Simulation summary

monoclinic CaMg8Al4 [C2/m], neutral Mg vacancy defect (14-fold site), 26-atom cell
functional: DFT-r2SCAN
density of states N(E) averaged over approximately EF ± 0.4 eV: 0.382 states/eV per atom

orthorhombic ordered Cd0.5Zn0.5Se [Pmn2_1]
functional: DFT (LDA)
computed max. energy gap near EF: 0.698 eV
computed gap between the highest occupied and lowest unoccupied levels: 0.698 eV
experimental value: Cd0.5Zn0.5Se (alloy, F-43m): band gap = 2.1 eV (experimental value quoted from Adachi's 2009 compilation)